Simulation summary

Crystal & Symmetry & Theory & Formation energy [eV/atom] & experiment \\
\hline
Cu4Sn7S16 & R3m & HSE06 & -0.42 & - \\
Li4Ni3MnFe2W2O16 & Cm & r2SCAN+U & -1.91 & - \\
Al2Ge2O7 & C2/c & r2SCAN+rVV10 & -2.52 & - \\
BaMn2Ru4O11 & C2/c & r2SCAN & -1.65 & - \\
ZnInPS & R3m & HSE06+D3 & -0.56 & - \\
alumotantite (aluminum tantalate) & - & r2SCAN+rVV10 & -3.26 & - \\
Cu2GeTeS2 & Cm & HSE06 & -0.29 & - \\
rubidium beryllium phosphate & Pna21 & HSE06 & -2.59 & - \\
TmOs2Si2 & I4/mmm & r2SCAN & -0.78 & - \\
NiBi3 & Pnma & r2SCAN+rVV10 & 0.01 & formation enthalpy -8.001 kJ/mol (298.15 K, solution calorimetry in liquid Bi) \\
TbNi4As2 & P42/mnm & r2SCAN & -0.66 & - \\
ordered TiSn0.125Si0.875 & P-1 & r2SCAN & -0.68 & - \\
Cs2Pd3S4 & Fmmm & r2SCAN & -0.90 & - \\
YCuPb & P63mc & r2SCAN & -0.51 & - \\
SrLaTa2O3N3 & Pc & r2SCAN & -2.46 & - \\
Bi8In3Nb4PO28 & P2/m & HSE06 & -1.70 & - \\
NbO(AsO4) & P4/n & r2SCAN & -2.11 & - \\
Ba2PtTe & Fm-3m & r2SCAN & -1.29 & - \\
YRh6As4 & P-6m2 & r2SCAN & -0.75 & - \\
Cr2SiB2 & Cmmm & r2SCAN & -0.33 & - \\
Ti15MnSi16 & Cm & r2SCAN & -0.74 & - \\
BaAu2Zn2 & I4/mmm & r2SCAN+rVV10 & -0.52 & - \\
MgTiPt2 & Fm-3m & r2SCAN+rVV10 & -0.92 & - \\
hawleyite (cadmium sulfide) & - & HSE06 & -0.77 & formation enthalpy -147.6 kJ/mol (powder, 298 K, oxide melt drop solution calorimetry) \\